When IrNiSi (P4/nmm) is calculated with DFT-HSE06, the calculated energy gap is 0.00 eV. We ran DFT-HSE06 on Ba2BiSbO6 (R-3) and found that its E_onset (α = 10 μm⁻¹) is 3.985 eV, its reflectance at 589 nm is 13.23 %, its RI at 589 nm is 2.144, its Im(ñ) at 589 nm is 0.000, its RI at 193 nm is 1.953 and its Im(ñ) at 193 nm is 0.813. We ran DFT-HSE06 on Pb3ZnS4 (R-3m) and found that its calculated energy gap is 0.67 eV. We ran DFT-HSE06 on La2AlSi2 (Immm) and found that its calculated energy gap is 0.00 eV. When Ta3WSi3 (R3m) is calculated with DFT-r2SCAN, the formation enthalpy is 0.20 eV atom⁻¹. In experiments on MnB (Cmcm), a = 3.01, b = 7.639, c = 2.942 Å (single crystal, single-crystal X-ray diffraction, on the paper's own axes). In experiments on unstrained MnB (orthorhombic, Pnma), the density is 6.36 g/cm³ (theoretical density from lattice). We ran DFT-PBEsol on CrB-type MnB (biaxially strained by +1% in the (001) plane) and found that its cell length a is 2.942 Å, its cell parameter along the b axis is 7.607 Å, its cell length c is 2.915 Å, its density is 6.694 g cm⁻³, its average distance from each atom to its closest neighbor is 1.971 Å and its shortest bond length from B to its first coordination sphere is 1.798 Å. We ran SevenNet-l3i5 (machine-learned potential) on TaNbNi (Fmmm) and found that its formation enthalpy is -0.23 eV atom⁻¹. We ran HISS on ZnAl2C (R-3m) and found that its calculated energy gap is 0.00 eV. We ran DFT-r2SCAN on TaWIrNi5 (Amm2) and found that its formation enthalpy is -0.24 eV atom⁻¹. We ran MS-PBEl on C10Br8N2 (P21/c) and found that its direction-averaged hole mass m_h (harmonic mean) is 3.895 m_e. We ran LAK on FeCoPdNi (P2/m) (biaxially strained by -0.5% in the (001) plane) and found that its DOS within ~0.2 eV of E_F is 0.536 states/eV per atom, its average v_F is 4.489 10⁵ m/s, its DOS spin polarization near E_F is -52.17 % and its largest single-site spin moment (m_max) is 3.121 Bohr magnetons. We ran EAM (force field) on Co3Pd5 (Pmm2) (remark: without LO-TO splitting) and found that its top zone-centre optical mode is 259 cm^-1. We ran PET-OMat-S (machine-learned potential) on MnPt4Ni4 (I4/mmm) and found that its volume is 13.4 Å³ per atom. When Ga2Al4Sb3As3 (Cm) is calculated with DFT-HSE06, the calculated lowest direct bandgap is 0.853 eV. We ran DD-r2SCANH on Fr3YLu2S6 (C2/m) (pressure: 4 GPa) and found that its calculated lowest direct bandgap is 3.942 eV. When a sheet of GeSb2Te4 (+2% uniaxial strain along the shortest lattice vector, other dimensions fixed) is calculated with HSE06@PBE, the calculated lowest direct bandgap is 0.718 eV. When Mg3Au4Ga (P4/mmm) is calculated with MACE-MPA-0 (machine-learned potential), the Hill shear modulus is 13.89 GPa, the E_VRH is 39.28 GPa, the elastic stiffness coefficient c11 is 85.73 GPa, the elastic stiffness coefficient c12 is 69.59 GPa, the elastic stiffness coefficient c13 is 70.62 GPa and the elastic stiffness coefficient c33 is 88.83 GPa. When CrFCl2 (Immm) (+2% biaxial strain in the (001) plane) is calculated with TASK (remark: doubtful), the m_e* is 1.08 m_e. When Nb2Ni (Fmmm) is calculated with HISS, the bulk modulus K is 203 GPa. We ran DFT (LDA) on SnBiAs2 (R3m) and found that its lowest zone-center optical phonon frequency (negative if imaginary) is 38.43 cm^-1. We ran HSE06+D3 on C14H20CuF12N2O2 (P2/c) and found that its largest single-site spin moment (m_max) is 0.672 Bohr magnetons. We ran DFT-r2SCAN on CoCu4Al5 (C2/m) and found that its bulk modulus K is 135 GPa. We ran DFT-r2SCAN on Zr4MoGe3 (I4/mcm) and found that its bulk modulus K is 148 GPa. When Pb2CaNP (P4/mmm) is calculated with DFT-PBEsol, the volume is 22.2 Å³ per atom.